DFT results

When Al5PAs2Sb2 in R3m, no. 160 is calculated with PET-OMat-S (machine-learned potential), the bulk modulus is 60 GPa.

We ran MACE-MPA-0 (machine-learned potential) on Co3MoLi4P4 in Amm2, no. 38 and found that its bulk modulus is 65 GPa.

When AgO in P42/mmc is calculated with DFT-PBEsol, the bulk modulus is 122 GPa.

When cubic diamond (carbon) is calculated with rev-vdW-DF2, the bulk modulus is 434 GPa. Experiment gives it a bulk modulus of 442 GPa (diamond).

When ScTaO4 in Cmmm is calculated with DFT-PBEsol, the bulk modulus is 203 GPa.

When cubic tin(IV) oxide in Pa-3, no. 205 is calculated with rigid-ion Morse (force field), the bulk modulus is 230 GPa. When it is measured, the bulk modulus is 246 GPa (powder, multi-anvil X-ray diffraction).

When NiFe2Mn in P3m1, no. 156 is calculated with MEAM (force field), the bulk modulus is 167 GPa.

We ran SevenNet-l3i5 (machine-learned potential) on bcc elemental tantalum and found that its bulk modulus is 197 GPa. In experiments on Ta (Im-3m), the bulk modulus is 196 GPa (298 K).

We ran MACE-MPA-0 (machine-learned potential) on Hf5CN4 in I4/m, no. 87 and found that its bulk modulus is 292 GPa.

We ran MACE-MPA-0 (machine-learned potential) on RuGe in Pm-3m, no. 221 and found that its bulk modulus is 253 GPa.

We ran GFN1-xTB (tight binding) on SnSi7 in P-43m and found that its bulk modulus is 85 GPa.

We ran GFN1-xTB (tight binding) on zincblende Si0.5Ge0.5 in F-43m, no. 216 and found that its bulk modulus is 76 GPa.

We ran MEAM (force field) on Co6FeMn in P4/mmm, no. 123 and found that its bulk modulus is 200 GPa.

We ran DFT (LDA) on SnPbCs2I6 in P4/m, no. 83 and found that its bulk modulus is 21 GPa.

We ran DFT-PBEsol on face-centered cubic palladium and found that its bulk modulus is 204 GPa. In the lab, it shows a bulk modulus of 195 GPa (fcc, 0 K).

We ran MACE-MPA-0 (machine-learned potential) on SnSi4C5 in P3m1 and found that its bulk modulus is 193 GPa.

We ran PBEsol+D3(BJ) on zinc blende ZnS in F-43m and found that its bulk modulus is 84 GPa. Experimentally, it has a bulk modulus of 76.9 GPa (sphalerite).

We ran PET-OMat-S (machine-learned potential) on GeWO5 in Amm2, no. 38 and found that its bulk modulus is 166 GPa.

We ran PET-OMat-S (machine-learned potential) on Si5Ge7 in C2, no. 5 and found that its bulk modulus is 62 GPa.

We ran PET-OMAD-S (machine-learned potential) on MoHfN in Pmn2_1, no. 31 and found that its bulk modulus is 233 GPa.

When rocksalt stannous selenide (constrained to the PbSe lattice) is calculated with PET-MAD-S 1.6 (machine-learned potential), the bulk modulus is 36 GPa. Experimentally, unstrained SnSe (GeS-type orthorhombic (Phase I), Pnma) has a bulk modulus of 39.8 GPa (powder, 300 K, EOS fit to synchrotron XRD P-V data).

We ran PET-OMat-S (machine-learned potential) on Sn5Ge2Si5 in P3m1, no. 156 and found that its bulk modulus is 50 GPa.

When AlYSi2O7 in C2, no. 5 is calculated with MACE-MPA-0 (machine-learned potential), the bulk modulus is 155 GPa.

We ran r2SCAN+rVV10 on δ-titanium(III) nitride and found that its bulk modulus is 301 GPa. Measurements on it find a bulk modulus of 288 GPa (rock salt (B1)).

When Nb3HfS8 in Cmmm, no. 65 is calculated with MACE-MPA-0 (machine-learned potential), the bulk modulus is 90 GPa.

When fcc nickel is calculated with EAM (force field), the bulk modulus is 187 GPa. As measured, Ni (Fm-3m) has a bulk modulus of 177 GPa (fcc).

We ran PBE+D3(BJ) on 3R-moly disulfide in R3m, no. 160 and found that its bulk modulus is 63 GPa. In experiments on it, the bulk modulus is 49 GPa (3-layer polytype, powder, 300 K, synchrotron X-ray diffraction).

When ordered Si2.5Ge0.5C2 in I-4, no. 82 is calculated with PET-OMAD-S+D3(BJ) (machine-learned potential), the bulk modulus is 182 GPa.

We ran DFT (LDA) on Hf2IrAgSn2 in R3m and found that its bulk modulus is 142 GPa.

We ran Stillinger-Weber (force field) on Cd4SSe2Te in P3m1, no. 156 and found that its bulk modulus is 51 GPa.

When ordered Mg0.5Zn0.5Se in P3m1, no. 156 is calculated with DFT-PBE, the bulk modulus is 50 GPa.

When Sn2ZnMgO6 in R3, no. 146 is calculated with SevenNet-0 (machine-learned potential), the bulk modulus is 143 GPa.